With PBE+D3(BJ), we obtain for AlBNP (space group P-6m2) (uniaxial [11-20] strain of +2%) a lattice constant c of 6.501 Å, a density of 2.420 g/cm³, a mean distance to the nearest neighbour of 1.826 Å, a shortest distance from N to its first shell of neighbours of 1.829 Å, a longest distance from N to its first shell of neighbours of 1.837 Å and a mean transverse strain of -0.377 %.
Calculations on Sn2GeSiO8 (space group C2/m) with SevenNet-l3i5 (machine-learned potential) yield a bulk modulus of 207 GPa.
With DFT-PBEsol, we obtain for a sheet of PbTiBr6 (+1.6% uniaxial strain along a shortest lattice vector) an electron affinity of 5.24 eV.
With PET-OMat-S (machine-learned potential), we obtain for TiNbAl6 (space group Cmmm) (uniaxial [100] strain of -1.5%) a volume of 15.8 Å³/atom.
With DFT (LDA), we obtain for SrZn2N2 (space group P-3m1) an electron effective mass of 0.07 m_e.
Calculations on KCrSb4 (space group Pnma) with DFT-PBE yield a lattice constant a of 8.921 Å, a lattice constant b of 4.595 Å and a lattice constant c of 17.69 Å.
With rev-vdW-DF2, we obtain for Sn7GeO8 (space group Cm) a hole mass (harmonic mean over directions) of 1.036 m_e.
With DFT-PBE, we obtain for WTi4C5 (space group R-3m) ((10-10) plane strained biaxially by +1%) a lattice constant a of 3.061 Å, a lattice constant c of 38.09 Å, a density of 6.965 g/cm³, a mean distance to the nearest neighbour of 2.164 Å, a shortest distance from W to its first shell of neighbours of 2.175 Å and a longest distance from W to its first shell of neighbours of 2.186 Å.
With DFT-PBE, we obtain for InAl3Sb4 (space group Pmm2) ((100) plane strained biaxially by -1.5%) (remark: doubtful) a mean electronic relative permittivity of 13.95 and a long-wavelength refractive index (mean over directions) of 3.735.
With optB88-vdW, we obtain for Pt2SSe3 (space group P1) (remark: doubtful: it relaxed to a cell whose proportions differ from the given one's by over 8%) a density of states within about 0.4 eV of the Fermi level of 0.171 states/eV per atom and an energy relative to the Pm order of 0.395 meV/atom.
With DFT (LDA), we obtain for NaLiSn4O6 (space group P-3m1) (in the NaLiTi4O6 lattice) (remark: doubtful) a density of states within about 0.4 eV of the Fermi level of 0.281 states/eV per atom.
With SevenNet-l3i5+D3(BJ) (machine-learned potential), we obtain for SbY3O6 (space group R3) a formation energy of -2.96 eV/atom.
With PBE+D3(BJ), we obtain for Ca2BeF6 (space group Immm) a calculated band gap of 6.10 eV.
Calculations on HfSnS4 (space group C2/m) with PBE+D3(BJ) yield a shortest distance from Hf to its first shell of neighbours of 2.537 Å and a longest distance from Hf to its first shell of neighbours of 2.586 Å.
Calculations on TaWN2 (space group P3m1) (uniaxial [0001] strain of -1%) with DFT (LDA) yield a volume of 12.0 Å³/atom.
With DFT-PBEsol, we obtain for HfNbCSi (space group R3m) a formation energy of -0.63 eV/atom.
With WC+SOC, we obtain for L12 Pt3In (space group Pm-3m) a density of states within about 0.2 eV of the Fermi level of 0.694 states/eV per atom and a mean Fermi velocity of 3.477 10⁵ m/s.
Calculations on InGa2ScN4 (space group P3m1) with DFT-PBEsol yield a volume of 13.1 Å³/atom.
With PET-OMat-S (machine-learned potential), we obtain for GdLaPd4 (space group F-43m) ((001) plane strained biaxially by +2%) an energy relative to the unstrained cell of 5.166 meV/atom and a mean in-plane stress, positive in tension of 2.016 GPa.
With DFT-PBEsol, we obtain for CdZnSSe (space group R3m) (remark: without LO-TO splitting) a highest zone-center phonon of 277 cm-1.
Calculations on GaAl5P6 (space group P3m1) (in the GaAl5As6 lattice) with DFT-PBE yield a mean distance to the nearest neighbour of 2.481 Å and a mean distance from the P site to its 4 nearest neighbours of 2.483 Å.
Calculations on fresnoite (Ba2TiSi2O8) ((100) plane strained biaxially by -2.25%) with DFT-PBEsol yield a calculated band gap of 4.07 eV.
Calculations on a two-dimensional crystal of Sn2GeMgO4 (uniaxially strained by -0.8% along a shortest lattice vector) with DFT-PBEsol (remark: doubtful) yield an electron affinity of 2.16 eV.
With DFT-PBE, we obtain for V3Co4NiSi4 (space group Pm) ((001) plane strained biaxially by -0.8%) a density of states within about 0.4 eV of the Fermi level of 0.935 states/eV per atom, a spin polarisation near the Fermi level of 4.52 %, a largest spin moment on one atom of 0.723 μB, an energy relative to the unstrained cell of 1.449 meV/atom and a mean in-plane stress, positive in tension of -2.459 GPa.
With DFT-PBEsol, we obtain for CdHgS2 (space group P3m1) (remark: doubtful: the gap is so narrow that the bands may be crossed or inverted) a calculated band gap of 0.08 eV.
With DFT-PBEsol, we obtain for SnSi2 (space group I4/mmm) (at 3 GPa) a density of 5.348 g/cm³, a mean distance to the nearest neighbour of 2.655 Å and a shortest distance from Sn to another atom of 2.962 Å.
With DFT-PBEsol, we obtain for Ta2NbW3 (space group Cmmm) (under biaxial strain of +2% in the (001) plane, other dimensions fixed) a density of states within about 0.2 eV of the Fermi level of 0.743 states/eV per atom, an energy relative to the unstrained cell of 21.79 meV/atom and a mean in-plane stress, positive in tension of 10.28 GPa.
Calculations on GaAlAsSb (space group Pmm2) (on the lattice of GaAlPSb) with DFT-PBEsol yield a calculated band gap of 0.20 eV.
Calculations on HfSiO4 (space group Cmmm) with DFT-PBE yield a static dielectric constant of 24.9. When HfSiO4 (amorphous) is measured, the static permittivity is 15.
With DFT-r2SCAN, we obtain for CeLaCo2Si2 (space group P4mm) a magnetic moment of 0.26 μB/atom.
With DFT-PBEsol, we obtain for FeSn2 (iron distannide) (space group Fmmm) a density of states within about 0.4 eV of the Fermi level of 0.551 states/eV per atom and a largest spin moment on one atom of 1.675 μB. When FeSn2 (C16 (CuAl2 type), I4/mcm) is measured, the ordered moment is 1.64 μB (for Fe, 5 K).
With DFT-PBE, we obtain for fluorite-type PtSn2 (space group Fm-3m) (-1.6% biaxial strain in the (001) plane) a volume of 23.5 Å³/atom. In the lab, unstrained PtSn2 (Fm-3m) shows a volume of 22.25 Å³/atom (diffraction).